Within r2SCAN meta-GGA, MgLa2CN [Cmme] (2 + 2 superlattice) is found to have a mean atomic volume of 20.4 Å³ per atom. Within DFT (PBEsol), monoclinic C2Sr [C2/m, #12] is found to have a mean atomic volume of 18.8 Å³ per atom. Experimentally, C2Sr (I4/mmm) has a volume of 19.09 Å³/atom (diffraction). Within DFT (PBEsol), HfRuGe [P-6m2] is found to have a mean atomic volume of 16.2 Å³ per atom. trigonal ClH2I3Lu2 [P3m1, #156] was studied in r2SCAN+D3(BJ), where its mean atomic volume equals 23.6 Å³ per atom.